Calculations on RbLiZn₂O₃ [No. 136] with r2SCAN+rVV10 yield a volume of 13 Å³/atom. As measured, it has a volume of 13.08 Å³/atom (diffraction). With r2SCAN+rVV10, we obtain for Cs₂AgNbS₄ [No. 70] a volume of 32 Å³/atom. Experiment gives it a volume of 32.21 Å³/atom (diffraction). With r²SCAN, we obtain for Sc₁₅In₃₂SbO₇₂ [No. 143] a volume of 12 Å³/atom. Calculations on AgPbBiTe₃ [No. 156] with r2SCAN+rVV10 yield a volume of 31 Å³/atom. Calculations on CaNdNi₄P₄ [No. 123] with r²SCAN yield a volume of 14 Å³/atom. With r²SCAN, we obtain for CaPd₅As₂ [No. 71] a volume of 17 Å³/atom. Calculations on TlAg7Ga8O16 [P1] with r2SCANh yield a volume of 14 Å³/atom. Calculations on YMgAg [No. 189] with r²SCAN yield a volume of 23 Å³/atom. Measurements on it find a volume of 23.37 Å³/atom (diffraction).